Computed values

## trigonal Hf4TiSe5Te5 (P3m1, trigonal), uniaxial [1-100] strain of +1.5%
r²SCAN+rVV10 results
average DOS within approximately ±0.4 eV of the Fermi level: 0.267 states/eV per atom
E(ε) − E(0): 1.324 meV per atom
longitudinal stress in uniaxial tension (+) or compression (−): 1.204 GPa

## GeF4 (Fdd2)
PBE0 results
calculated energy band gap: 8.65 eV

## rhombohedral HfZr7C4O (R3m, rhombohedral)
DFT-HSE06 results
calculated energy band gap: 0.00 eV

## rhombohedral YCuAl4Ge2 (yttrium copper aluminum germanide) (R-3m, rhombohedral)
DFT-PBEsol results
bulk modulus B: 88 GPa

## orthorhombic Fe5CoGa2 intermetallic (Pbam, orthorhombic)
DFT-PBEsol results
cell volume per atom: 11.6 Å³ per atom

## monoclinic Zn4HfGeO8 (C2/m, monoclinic)
SevenNet-l3i5+D3(BJ) (machine-learned potential) results
formation energy from the elements: -1.92 eV/atom

## rhombohedral CuPtO3 (copper platinum oxide) (R-3, rhombohedral)
MACE-MPA-0 (machine-learned potential) results
lowest optical phonon frequency at Γ (imaginary shown as negative): 59.09 cm⁻¹

## tetragonal pentaboron nonahydride (B5H9) (I4mm, tetragonal)
HSE06+D3(BJ) results
calculated energy band gap: 6.62 eV

## orthorhombic carbon dioxide (CO2) (Pbcn, orthorhombic), under 2 GPa pressure
r²SCAN+D3(BJ) results
cell volume per atom: 12.3 Å³ per atom
observed: CO2 (Pa-3) at ambient pressure: volume 14.82 Å³/atom (150 K, diffraction)

## tetragonal TiCu2Al intermetallic (P4/mmm, tetragonal)
rMS-RPBEl results
average DOS within approximately ±0.2 eV of the Fermi level: 0.479 states/eV per atom
average electron speed at the Fermi level: 5.722 10⁵ m/s
spin polarisation near the Fermi level: 10.64 %
max. atomic spin moment ms: 0.695 μB

## triclinic Cs4AuI2Cl (P-1, triclinic)
DD-r²SCANH results
calculated lowest direct bandgap: 5.167 eV

## LiBi2NbO6 (R3), R3 order with 67% unlike pairs
DFT-HSE06 results
remark: doubtful: a label or description may not fit the structure that was computed
calculated energy band gap: 3.59 eV

## CeMg2Si2-type BaPd2As2, under 3 GPa pressure
DFT-r2SCAN results
crystallographic density Dx: 7.795 g/cm^3
average nearest-neighbor distance: 2.716 Å
minimum pair distance r_min around Pd sites: 2.542 Å

## orthorhombic Hg3BeS2Se2 (Cmm2, orthorhombic)
DFT-r2SCAN results
bulk modulus B: 60 GPa

## tetragonal V4Co4Zn3Cu intermetallic (I4mm, tetragonal)
DFT-PBEsol results
formation energy from the elements: -0.17 eV/atom

## Sn3S2Te4 (P3m1)
rev-vdW-DF2 results
cell volume per atom: 28.3 Å³ per atom